Computed values

Calculations on iron tantalum germanide (Fe2TaGe) in Fm-3m with r²SCAN yield a maximum local moment m_max of 1.60 μB, a μ_0M_s of 0.00 T, an absolute spin polarisation at the Fermi level of 0.00 % and a ferromagnetic stabilization energy relative to the lowest competing magnetic order of -143 meV per magnetic atom.
Calculations on RhPSe in P213 with HSE yield a theoretical energy gap of 1.9 eV.
With HSE, we obtain for SrZnO2 in I-42d a magnetic moment per atom of 0.0 μ_B/atom.
Calculations on Mg15Te4Se11 in P-3m1 with r²SCAN yield a mean atomic volume of 22 Å³ per atom.
Calculations on Sr32PbGe7N32 in C2 with r2SCANh yield a mean atomic volume of 18 Å³ per atom.
Calculations on GaS2 in P-1 with r²SCAN yield an electronic contribution to the dielectric constant from r2SCAN of 5.37.
Calculations on Bi3Sb5O12 in I-43m with r2SCAN+rVV10 yield a mean atomic volume of 16 Å³ per atom.
With r²SCAN, we obtain for Hf18Si11N22 in P-62m a G of 98 GPa and an E-modulus of 249 GPa.
With HSE, we obtain for SrCaTiGeO6 in I-4 an E_form of -2.8 eV/atom.
With r²SCAN, we obtain for MoSn15Ge31Si16As in P1 a mean atomic volume of 25 Å³ per atom.
Calculations on SrCaZn3Se5 in P213 with r2SCAN+rVV10 yield a mean atomic volume of 25 Å³ per atom.
Calculations on the (100) face of lanthanum niobium oxide (LaNbO4) in I41/amd with r2SCAN+rVV10 yield an E_surf of 0.7 J m⁻².
Calculations on molybdenum chromium aluminum silicide (MoCrAl3Si) in C2 with r²SCAN yield an E_form of -0.2 eV/atom.
With r²SCAN, we obtain for Sr4Zr2GeSiO12 in R-3 an E_form of -3.2 eV/atom.
Calculations on 1T-CrTe2 with r2SCAN+D4 (remark: the magnetic order is undecided) yield a maximum local moment m_max of 2.96 μB, a μ_0M_s of 0.38 T, an absolute spin polarisation at the Fermi level of 29 % and a ferromagnetic stabilization energy relative to the lowest competing magnetic order of 2 meV per magnetic atom. In experiments on it, the saturation moment per atom is 0.5667 μB.
With r²SCAN, we obtain for MnZn2P2 in P-3m1 a G of 38 GPa and an E-modulus of 99 GPa.